Q: What does TASK give for trigonal ordered NaMg0.5Cd0.5P (space group P3m1)?
A: The computed E_g^dir − E_g (TASK) is 0.00 eV.

Task: estimate the r2SCAN+rVV10 result for cubic C3N3RbRu (space group Fm-3m).
Answer: V/N 17.3 Å³/atom

Task: estimate the r2SCAN+rVV10 result for the (11-20) surface of LiBeSb (space group P63mc).
Answer: surface energy 0.83 J/m2

Q: What does DFT (r2SCAN) give for tetragonal O8Ra2Si2Ti (space group P4bm)?
A: The density ρ is 5.71 g/cm3, the formation energy ΔE_cp relative to the most competing phases is -28 meV atom⁻¹ and the cohesive energy (E_coh) is 6.28 eV atom⁻¹.

Q: What does DFT (r2SCAN) give for orthorhombic NbSe5 (space group Cmcm)?
A: The hyperbolic bandwidth is 0.06 eV, the C*_ab is 8, the L* is 67, the a* is 1, the b* value is 8 and the smallest principal plasma frequency ħω_p is 0.78 eV.

Q: What does r2SCAN+rVV10 give for a (10-17) slab of rhombohedral ordered Sn0.2Ge0.8Se (space group R3m)?
A: The surface energy is 0.40 J/m2.

Task: estimate the DFT (r2SCAN) result for hexagonal ordered Hf0.25Ti0.75 (space group P6/mmm).
Answer: net magnetic moment μ 0.00 μ_B/atom

Q: What does DFT (r2SCAN) give for a (10-13) slab of hexagonal B4ScTa (space group P6/mmm)?
A: The surface energy is 3.12 J/m2.

Task: estimate the Boltzmann equation in PET-MAD, on a structure that the potential relaxed and DFT didn't result for orthorhombic Cd2CsSbTe (space group Pnma) (temperature: 300).
Answer: off-diagonal share of the lattice thermal conductivity at 300 K in an MLIP-based BTE calculation 14.22 %, relative weight of the four-phonon channel in the scattering of phonons that carry heat, from MLIP-based Boltzmann transport at 300 K 18.9 %, phonon mean free path at which the normalized cumulative κ_L reaches 0.5 (BTE with an MLFF, T = 300 K) 17.0 nm, κ_L along a at 300 K (MLIP, BTE) 0.64 W/m-K, MLIP-BTE κ_l ∥ b at 300 K 0.89 W/m-K and c-axis phonon thermal conductivity κ_ph at T = 300 K (Boltzmann transport equation, MLFF) 0.74 W/m-K

Task: estimate the DFT (r2SCAN) result for triclinic BaHfK3Nb6O21Rb3 (space group P1).
Answer: maximum electromechanical coupling coefficient k_t² 48.9 %, maximum longitudinal piezoelectric strain coefficient 136.3 pC/N, maximum longitudinal piezoelectric stress coefficient 7.84 C/m², maximum effective transverse piezoelectric coefficient e31,f 10.58 C/m², largest g_33 over all crystal orientations 111.6 mV m/N and (e31,f²/ε)_max 87.8 GPa

Task: estimate the r2SCAN+rVV10, from the Fermi surface result for orthorhombic Bi3Pb5 (space group Cmmm).
Answer: mean plasma frequency 6.85 eV

Task: estimate the DFT (r2SCAN) result for cubic Ca3O4Y (space group Pm-3m).
Answer: net magnetic moment μ 0.00 μ_B/atom

Task: estimate the DFT (r2SCAN) result for monoclinic Gd9NbO28Ti6 (space group Pm) (remark: the magnetic order is undecided).
Answer: net magnetic moment μ 0.16 μ_B/atom

Q: What does hybrid DFT (HSE06) give for Mo4BS8Cl3 (space group P-6)?
A: The computed band gap is 2.04 eV.

Q: What does r2SCAN+rVV10 give for rhombohedral BiLiSe2 (space group R-3m)?
A: The net magnetic moment μ is 0.00 μ_B/atom.

Task: estimate the r2SCAN, from the optical spectrum result for trigonal GeH3K2 (space group P3m1).
Answer: free-carrier plasma energy 1.98 eV

Task: estimate the r2SCAN, quasi-harmonic to first order result for orthorhombic BaMg2O7Si2 (space group Cmcm).
Answer: r²SCAN orientation-averaged coefficient of linear thermal expansion at 300 K -0.3 10⁻⁶/K, r2SCAN Grüneisen parameter γ at 300 K -0.03, constant-volume thermal pressure coefficient at 300 K from the r2SCAN functional -0.06 MPa/K, axial thermal expansivity along a at T = 300 K from r²SCAN 6.4 10⁻⁶/K, α_b (300 K, r2SCAN) -30.4 10⁻⁶/K and α_c (300 K, r²SCAN) 23.2 10⁻⁶/K

Q: What does DFT (r2SCAN) give for CrB-type calcium monosilicide?
A: The E_f is -0.61 eV atom⁻¹.
In experiments on it, the formation enthalpy is -99.21 kJ/mol (powder, 298 K, Knudsen effusion mass spectrometry and microbalance).

Q: What does hybrid DFT (HSE06) give for monoclinic O4PbRh2 (space group P21/m)?
A: The computed band gap is 2.07 eV.

Q: What does r2SCAN+U give for tetragonal Ba2CuMoO6 (space group I4/mmm)?
A: The V/N is 13.4 Å³/atom.

Q: What does DFT (r2SCAN) give for hexagonal SiYZn (space group P-6m2)?
A: The density ρ is 5.15 g/cm3, the formation energy ΔE_cp relative to the most competing phases is -44 meV atom⁻¹, the cohesive energy (E_coh) is 4.14 eV atom⁻¹ and the DOS at the Fermi level is 0.39 per eV per atom.

Q: What does AMSET without the carriers' screening of phonons (r2SCAN's bands fitted to HSE06's, with spin-orbit coupling) give for cubic CoLuTe (space group F-43m) (temperature: 300, bands: hse06, carriers: holes, doping: 19)?
A: The p-type Seebeck coefficient S (10¹⁹ cm⁻³, 300 K, AMSET) is 280 μV/K, the maximum p-type power factor at 300 K from AMSET is 31.0 μW/(cm K²), the doping-optimised p-type AMSET power factor along the most favourable axis at 300 K is 31.0 μW/(cm K²), the ratio of the maximum p-type power factor along the best axis to the worst-axis power factor at the same carrier concentration (AMSET, 300 K) is 1.0 and the maximum p-type thermoelectric figure of merit at 300 K (assumed κ_L) is 0.53.

Task: estimate the TASK result for trigonal N3Sc2Y (space group P-3m1).
Answer: computed E_g^dir − E_g (TASK) 0.79 eV

Q: What does DFT (r2SCAN) give for triclinic MoO6Pb3 (space group P-1)?
A: The shear modulus is 10 GPa and the Young's modulus E is 26 GPa.

Q: What does PBE0 give for MgCl2 (space group Fd-3m)?
A: The V/N is 23.2 Å³/atom.
As measured, MgCl2 (P-3m1) has a volume of 22.68 Å³/atom (diffraction).

Task: estimate the HSE06+D3 result for orthorhombic P4Se5 (space group Pna21).
Answer: computed E_g^dir 2.28 eV, density ρ 3.87 g/cm3 and formation energy ΔE_cp relative to the most competing phases 16 meV atom⁻¹

Q: What does r2SCAN+rVV10 give for Be3SiAs2Te2 (space group P-4m2) (temperature: 300)?
A: The c-axis phonon thermal conductivity κ_ph at T = 300 K (Boltzmann transport equation, r²SCAN meta-GGA) is 42.93 W/m-K.

Task: estimate the derived from a symmetry test for piezoelectricity result for clinopyroxene-type lithium metavanadate.
Answer: piezoelectric sensing figure of merit of a clamped film 0.0 GV/m

Q: What does DFT (r2SCAN) give for rhombohedral Cr2O6VZr (space group R3)?
A: The E_f is -2.75 eV atom⁻¹.

Task: estimate the r2SCAN+rVV10 result for tetragonal CuGaHg2Te4 (space group I-4) (temperature: 300).
Answer: 4-phonon to total scattering rate ratio τ_4ph⁻¹/τ_tot⁻¹ for heat-carrying modes at 300 K (r2SCAN with dispersion correction) 27 % and phonon mean-free-path at a normalised accumulated thermal conductivity of 0.5 at 300 K (Peierls–Boltzmann equation, r²SCAN) 96.2 nm

Task: estimate the Boltzmann equation in r2SCAN result for half-Heusler ScPtSb (space group F-43m) (temperature: 300, grain: 50).
Answer: average κ_L at 300 K (BTE, r2SCAN) 12.23 W/m-K, smallest principal value of the lattice thermal conductivity tensor at 300 K from the Boltzmann transport equation with r²SCAN 12.23 W/m-K, r2SCAN Boltzmann-transport lattice thermal conductivity anisotropy (highest/lowest direction) at 300 K 1.00, mean relative phonon linewidth at 300 K (BTE, r2SCAN) 0.63 %, off-diagonal fraction κ_OD/κ_L at 300 K (BTE, r2SCAN) 0.49 % and average lattice thermal conductivity at 300 K for a grain size of 50 nm (r2SCAN) 5 W/m-K

Q: What does DFT (r2SCAN) give for a (2 3 3) slab of orthorhombic Mg7N6Si (space group Ibam) (remark: perhaps lowered by a distortion)?
A: The surface energy is 1.64 J/m2.